Computed values

## patronite VS4
HSE06 hybrid DFT results
computed min. direct gap: 1.613 eV
experiment: band gap 1.0 eV (approximate)

## 4H-SiC, initial symmetry P63mc, configuration 1
GW (G0W0@PBE) results
computed electronic band gap: 3.1 eV
experiment: band gap 3.26 eV (4H polytype)

## RuSi (Fm-3m)
DFT (PBEsol) results
remark: doubtful
D(E) averaged from about 0.2 eV below to about 0.2 eV above EF: 0.254 states/eV per atom
average vF: 2.979 10⁵ m/s

## Na2Hf3Cl8 (R3m), +4.5% (11-20) biaxial strain
DFT (PBEsol) results
atomic volume: 24 A^3/atom

## MoSeTe (P-6m2), -4.5% biaxial strain in the (0001) plane
HSE06@PBE results
computed electronic band gap: 0.6 eV

## Ag3Cd (P63/mmc), +0.75% uniaxial strain along [0001]
DFT (PBEsol) results
a-axis lattice constant: 5.790 Å
c lattice constant: 4.789 Å
ρ: 10.41 g cm⁻³
average nearest-neighbor distance: 2.877 Å
minimum first-shell coordination distance d_min of Cd: 2.895 Å
maximum distance from Cd to its first-shell neighbors: 2.928 Å

## LiBiGe2O6 (P4/mmm), pressurized to 9 GPa
PBE+D3(BJ) results
computed min. direct gap: 2.032 eV

## ThB12 (Fm-3m), +2.4% biaxial strain in the (111) plane
DFT-LDA results
D(E) averaged from about 0.4 eV below to about 0.4 eV above EF: 0.135 states/eV per atom
strain energy per atom: 17.78 meV per atom
direction-averaged in-plane stress σip (positive for tension): 13.91 GPa

## PbB2CGe (Ima2), at 12 GPa
DFT (PBEsol) results
a-axis lattice constant: 7.835 Å
lattice parameter b: 6.342 Å
c lattice constant: 5.499 Å
ρ: 7.620 g cm⁻³
average nearest-neighbor distance: 1.836 Å
minimum first-shell coordination distance d_min of Ge: 1.961 Å

## TiPtS2Se2 (P2/m)
HSE06 hybrid DFT results
remark: doubtful: the step to a band edge, which was taken from another method's bands, may not hold here
computed min. direct gap: 0.847 eV

## WVO4 (P21/c), spins ferromagnetic
DFT (PBE) results
D(E) averaged from about 0.4 eV below to about 0.4 eV above EF: 0.560 states/eV per atom
spin polarisation near the Fermi level: 26.99 %
maximum local spin moment: 1.467 Bohr magnetons

## Sr2HfSnO6 (Fm-3m), at 6 GPa
DFT (PBE) results
atomic volume: 14 A^3/atom

## InSbO2S2 (Cmmm)
PET-MAD-S 1.6 (machine-learned potential) results
B0: 89 GPa

## SbBPAs (R3m), constrained to the TlBPAs lattice
PBE+D3 results
computed electronic band gap: 0.0 eV

## MnTe (Fm-3m), ferromagnetic
HSE06 hybrid DFT results
maximum local spin moment: 4.480 Bohr magnetons
experiment: MnTe (NiAs type, P63/mmc): ordered moment 5 μB (for Mn)

## In2GaAlN4 (I-4)
DFT (PBE) results
enthalpy of formation: -0.4 eV per atom

## Zn3PAs (Cmme)
r2SCAN meta-GGA results
a-axis lattice constant: 8.003 Å
lattice parameter b: 8.226 Å
c lattice constant: 5.776 Å
ρ: 5.276 g cm⁻³
average nearest-neighbor distance: 2.462 Å
minimum first-shell coordination distance d_min of P: 2.438 Å

## HgZnTe2 (R3m)
AM05 results
atomic volume: 31 A^3/atom

## ZrTiO4 (Pmn2_1)
DFT (PBE) results
atomic volume: 19 A^3/atom

## Sc2AlN3 (P-3m1)
PET-OMat-S (machine-learned potential) results
atomic volume: 10 A^3/atom

## MnCoN (Pnma)
DFT (PBEsol) results
D(E) averaged from about 0.4 eV below to about 0.4 eV above EF: 0.911 states/eV per atom
spin polarisation near the Fermi level: -5.07 %
maximum local spin moment: 2.234 Bohr magnetons

## SiSn (R3m)
SCAN results
directional harmonic mean hole mass ⟨1/mh*⟩⁻¹: 0.125 m_e

## Mo2SSe3 (P3m1)
PBE+D3(BJ) results
directional harmonic mean hole mass ⟨1/mh*⟩⁻¹: 0.889 m_e

## InGaBN3 (Cm)
DFT (PBE) results
atomic volume: 11 A^3/atom

## Hg6SeS2Te3 (P31m), -0.75% (10-10) biaxial strain
DFT (PBEsol) results
strain energy per atom: 0.608 meV per atom
direction-averaged in-plane stress σip (positive for tension): -0.435 GPa

## Ti2CoAuP2 (Pmn21), on the lattice of Mn2CoAuP2
DFT (PBE) results
average nearest-neighbor distance: 2.376 Å
Ti-site bond distance averaged over the first neighbor shell: 2.819 Å

## MgLa4Co (F-43m)
DFT (PBE) results
a-axis lattice constant: 14.21 Å
experiment: a = 14.284 Å (Gd4RhIn type)

## AlBN2 (P-3m1), pressurized to 3 GPa
PBE+D3(BJ) results
directional harmonic mean hole mass ⟨1/mh*⟩⁻¹: 2.487 m_e

## ZrNbC2 (R-3m)
r2SCAN meta-GGA results
remark: doubtful: it includes the strain energy of another functional's geometry
enthalpy of formation: -0.9 eV per atom

## L21 MnCo2Si
DFT (PBEsol) results
D(E) averaged from about 0.2 eV below to about 0.2 eV above EF: 0.300 states/eV per atom
average vF: 5.208 10⁵ m/s
spin polarisation near the Fermi level: 97.05 %
Hill shear modulus: 120.6 GPa
Hill Young's modulus EH: 310.8 GPa
stiffness matrix element C11: 350.7 GPa

## Co3Pd (P-6m2), constrained to the Co3Cu lattice
r2SCAN meta-GGA results
D(E) averaged from about 0.2 eV below to about 0.2 eV above EF: 0.787 states/eV per atom
average vF: 3.707 10⁵ m/s
spin polarisation near the Fermi level: -64.53 %
maximum local spin moment: 1.904 Bohr magnetons

## Ga6AlP2As5 (R3m), uniaxial strain ∥ [0001]: -1%
r2SCAN meta-GGA results
⟨ε⊥⟩: 0.186 %